Computed values

Within HSE06 hybrid DFT, FeAsSb in P2/m, No. 10 (remark: doubtful) is found to have a calculated VBM–CBM gap of 0.50 eV.

Within r2SCAN meta-GGA, the (100) surface of MoCoGa in I4mm (11.0 Å film) is found to have a net magnetization of 0.44 μ_B/atom.

Within DFT (PBEsol), the neutral Bi_S defect in RhBiS2 in R-3m, No. 166 (periodic cell with 28 atoms) (remark: doubtful) is found to have a density of states within about 0.4 eV of the Fermi energy of 0.328 states/eV per atom.

Within SevenNet-l3i5 (machine-learned potential), tungsten tetraboride(10-10) in P63/mmc, No. 194 (5.1 Å slab) is found to have a surface formation energy of 2.29 J/m2.

Within MVS, a neutral Ti vacancy (site 3 of 3) in Zr2Ti3NbN6 in Pm (24-atom cell) is found to have a density of states within about 0.4 eV of the Fermi energy of 0.338 states/eV per atom.

Within r2SCAN+SOC, the (110) surface of V3Ru in Fm-3m (4.2 Å film) is found to have a surface formation energy of 2.90 J/m2.

Within WC, the (010) surface of CsNa2F3 in Immm (11.4 Å film) is found to have an electron affinity χ of 1.01 eV.

Zr3Co2PtAl3(10-10) in P-62m, No. 189 (12.0 Å slab) was studied in MACE-MPA-0 (machine-learned potential), where its surface formation energy equals 1.95 J/m2.

Within r2SCAN meta-GGA, MgZnSe2(100) in Pmn21, No. 31 (4.1 Å slab) is found to have a surface formation energy of 0.40 J/m2.

The neutral Mn_Ag defect in AgMnSe2 in P-3m1, No. 164 (periodic cell with 36 atoms) was studied in PBEsol+DMFT, where its maximum long-time d-shell magnetic moment in the paramagnetic phase equals 4.422 μ_B and its maximum short-time (τ = 0) d-shell moment equals 4.473 μ_B.

Within PET-OMat-S (machine-learned potential), the (10-10) surface of Cr3Fe3GeAs2 in P-62m (10.2 Å film) is found to have a surface formation energy of 1.65 J/m2.

Within DFT-LDA, In substituting for Sc in Sc2MnS4 in I41/amd (1 in 8) (remark: not the ground state; doubtful: it includes the strain energy of another functional's geometry) is found to have an energy of substitution of 3.85 eV.

Within r2SCAN+rVV10, strontium dialuminate in C2/c, No. 15 is found to have a calculated widest band gap in the vicinity of the Fermi level of 4.387 eV and a calculated gap between the highest occupied and lowest unoccupied levels of 4.387 eV. As measured, SrAl4O7 (C2/c) has an optical gap of 5.11 eV (powder, doped with 15% Dy3+, combustion synthesis, UV absorption).

Within Stillinger-Weber (force field), ZnHg7Se4Te4 in P3m1, No. 156 is found to have a polycrystalline shear modulus in the Voigt-Reuss-Hill approximation of 16.78 GPa, a Young's modulus E in the Hill approximation of 45.07 GPa, an elastic modulus C11 of 69.87 GPa, an elastic modulus C12 of 37.66 GPa, an elastic modulus C13 of 34.81 GPa and an elastic modulus C33 of 77.41 GPa.

Within MS0, the neutral Sn_i defect in PdSnS in Pca21, No. 29 (24-atom supercell, elemental reference states) (remark: doubtful: it includes the strain energy of another functional's geometry) is found to have a defect formation energy of 4.08 eV.

Within HSE06 hybrid DFT, Nb4AlC3 in P63/mmc is found to have a density of states within about 0.4 eV of the Fermi energy of 0.251 states/eV per atom.

Within DFT-LDA, zinc metavanadate in Amm2, No. 38 is found to have a calculated widest band gap in the vicinity of the Fermi level of 1.391 eV and a calculated gap between the highest occupied and lowest unoccupied levels of 1.391 eV. In experiments on ZnV2O6 (C2/m), the band gap is 2.09 eV (powder, diffuse reflectance).

digallium pentatelluride in I4/m, No. 87 was studied in DD-r2SCANH, where its calculated widest band gap in the vicinity of the Fermi level equals 1.644 eV and its calculated gap between the highest occupied and lowest unoccupied levels equals 1.644 eV. When Ga2Te5 (I4/m) is measured, the smallest direct gap is 1.36 eV (film, optical absorption corrected for scattering).

The Ir_Rh defect (9-fold site) in ZrRhSn in P-62c, No. 190 (1/12 substitution) was studied in HSE12s, where its density of states within about 0.4 eV of the Fermi energy equals 0.282 states/eV per atom.

Within DFT (PBEsol), CsRbPb2Br6 in P4/mmm, No. 123 is found to have an atomic volume of 40.4 A^3/atom.

The neutral O_i defect in Sr2CaPbTe4 in P2/m, No. 10 (periodic cell with 32 atoms) was studied in HSE06 hybrid DFT, where its calculated widest band gap in the vicinity of the Fermi level equals 2.245 eV and its calculated gap between the highest occupied and lowest unoccupied levels equals 2.245 eV.

The Co_V defect in karelianite (vanadium sesquioxide) (1/16 substitution) was studied in HSE12, where its net μ_spin per cell equals 32 μ_B and its maximum local spin moment equals 2.653 μ_B.

The Al_Zn defect (site 1 of 3) in Sr2Pd3CuZn4 in P-4m2, No. 115 (25% Al doping) was studied in DFT-LDA, where its density of states within about 0.4 eV of the Fermi energy equals 0.424 states/eV per atom.

La2Ni2Ga(100) in C2/c, No. 15 (13.6 Å slab) was studied in DFT (PBEsol), where its density of states within about 0.2 eV of the Fermi energy equals 0.759 states/eV per atom.